Simulation summary

Pd₃Al [Pm3̄m] was studied in RPA@r2SCAN, where its energy of formation equals -0.63 eV per atom.

Within DD-r2SCANH, Cs₂NaRhF₆ [Fm3̄m] is found to have an onset of strong absorption (10 per μm) of 10.50 eV, a reflectance at 589 nm of 3.792 %, a refractive index at 589 nm of 1.484, an extinction coefficient at 589 nm of 0.000, a refractive index at 193 nm of 1.552 and an extinction coefficient at 193 nm of 0.000.

Within HSE06, Pb₆S₃SeTe₂ [Cm] is found to have a theoretical smallest direct gap of 1.347 eV.

Within TM, Hf₃PtTe₈ [P3̄m1] (remark: doubtful: it includes the strain energy of another functional's geometry) is found to have an energy of formation of -0.73 eV per atom.

Within rSCAN, W₄Ru₅Al [P4/mmm] is found to have a density of states within about 0.2 eV of the Fermi level of 0.823 states/eV per atom.

r-BN ([11̄00], [112̄0] shear strain component = +1.5%) was studied in LDA, where its mean electron mass equals 0.49 electron masses.

Mo2IrO6 [P-3m1] (at 10 GPa) was studied in LDA (remark: not the ground state), where its density of states within about 0.2 eV of the Fermi level equals 0.462 states/eV per atom, its spin polarisation near the Fermi level equals -45.49 % and its largest spin moment on one atom equals 1.532 μB.

Mg8Si3GeO16 [Pm] was studied in revTPSS, where its median energy of the optical transitions equals 11.94 eV.

MgCd3Se4 [C2/m] (+2% uniaxial strain along [100]) was studied in HSE06, where its lattice constant a equals 13.48 Å, its lattice constant b equals 3.962 Å, its lattice constant c equals 6.871 Å, its density equals 6.229 g/cm³, its mean distance to the nearest neighbour equals 2.796 Å and its shortest distance from Cd to its first shell of neighbours equals 2.816 Å.

ZrMn₂ [Fd3̄m] was studied in LDA, where its density of states within about 0.2 eV of the Fermi level equals 1.304 states/eV per atom, its spin polarisation near the Fermi level equals 34.04 % and its largest spin moment on one atom equals 0.679 μB.

MnS [I-4m2] was studied in SCAN, where its hole mass (harmonic mean over directions) equals 1.261 m_e and its largest spin moment on one atom equals 4.167 μB. Experimentally, MnS (α, Fm-3m) has an ordered moment of 5 μB (for Mn, 4.2 K).

Zn5Hg2Se7 [R3m] was studied in PET-OMat-S (machine-learned potential), where its lowest optical phonon at the zone centre (negative if imaginary) equals 19.71 cm⁻¹.

Ag2TiGaO4 [C2/m] was studied in vdW-DF2 (remark: doubtful: it includes the strain energy of another functional's geometry), where its energy of formation equals -1.74 eV per atom.

Li₃BiO₄ [I4̄3m] was studied in GW (G₀W₀@r2SCAN), where its onset of strong absorption (10 per μm) equals 3.681 eV, its reflectance at 589 nm equals 11.31 %, its refractive index at 589 nm equals 2.013, its extinction coefficient at 589 nm equals 0.000, its refractive index at 193 nm equals 1.749 and its extinction coefficient at 193 nm equals 0.507.

Within r2SCAN0, BiSc₃O₆ [R3̄] (using the YSc₃O₆ cell parameters) is found to have a theoretical band gap of 5.06 eV.

Within r²SCAN, ScAg3As2O8 [C2/m] (+0.8% biaxial strain in the (100) plane) (remark: doubtful) is found to have a hole mass (harmonic mean over directions) of 3.598 m_e.

Within HSE06, CrCoPt₂ [P4/mmm] (biaxial ε_∥ = +1.5%, (001) plane) (remark: doubtful: the cells may be in different spin or electronic states, so their differences needn't come from the stated change) is found to have a volume of 14.5 Å³ per atom. When unstrained CrCoPt2 (P4/mmm) is measured, the volume is 13.66 Å³/atom (diffraction).

Within LDA, CrP₂Se₆ [R3] (biaxial ε_∥ = +3%, (0001) plane) is found to have a density of states within about 0.2 eV of the Fermi level of 0.525 states/eV per atom, a spin polarisation near the Fermi level of 89.53 % and a largest spin moment on one atom of 2.481 μB.

A sheet of SnGeS₃ was studied in HSE06@PBE, where its ionization potential equals 6.23 eV.

Within rSCAN, In₂Se [Fmm2] is found to have a density of states within about 0.2 eV of the Fermi level of 0.237 states/eV per atom and a mean Fermi velocity of 6.996 10⁵ m/s.

Cu₂ZnCdGa₂S₆ [P1] (biaxial ε_∥ = -1.2%, (001) plane) was studied in PBEsol, where its theoretical smallest direct gap equals 0.482 eV.

Within v2-sregTM, Au₂Sn₃ [P6₃/mmc] is found to have a density of states within about 0.2 eV of the Fermi level of 0.442 states/eV per atom.

Within OFR2, Cu₂SiSTe₂ [I4mm] (remark: doubtful) is found to have a density of states within about 0.2 eV of the Fermi level of 0.345 states/eV per atom.

Hf₃TiC₂Te₂ [P3̄m1] was studied in r²SCAN, where its density of states within about 0.4 eV of the Fermi level equals 0.254 states/eV per atom.

Within r²SCAN, CaPt₂ZnGa [P4/nmm] is found to have a density of 10.22 g/cm³, a mean distance to the nearest neighbour of 2.623 Å, a lattice constant a of 4.097 Å, a lattice constant c of 10.95 Å and a mean distance from the Ga site to its 5 nearest neighbours of 2.505 Å.

Within HSE06, Cs₃RhClF₅ [Cm] (remark: doubtful) is found to have a mean electron mass of 3.16 electron masses.

Within PET-OMat-S (machine-learned potential), Zr₄SnC₂Sb [P6̄m2] is found to have a bulk modulus of 127 GPa.

C6H11NO5 [P1] was studied in vdW-DF3-opt1, where its volume equals 7.8 Å³ per atom. As measured, C6H11NO5 (P1) has a volume of 8.15 Å³/atom (150 K, diffraction).

ordered Rb₀.₅Cs₂.₅As [P3m1] was studied in r²SCAN (remark: doubtful: the gap is so narrow that the bands may be crossed or inverted), where its theoretical band gap equals 0.11 eV.

Ba₂MnZnO₂SeS [P3m1] was studied in PBEsol, where its energy of formation equals -1.75 eV per atom.

FeNi₁₂Ag₃ [P4/mmm] was studied in PET-OMat-S (machine-learned potential), where its volume equals 12.1 Å³ per atom.

GaAl₃N₂As₂ [Cm] (biaxial ε_∥ = -0.5%, (010) plane) was studied in HSE06, where its theoretical smallest direct gap equals 0.767 eV.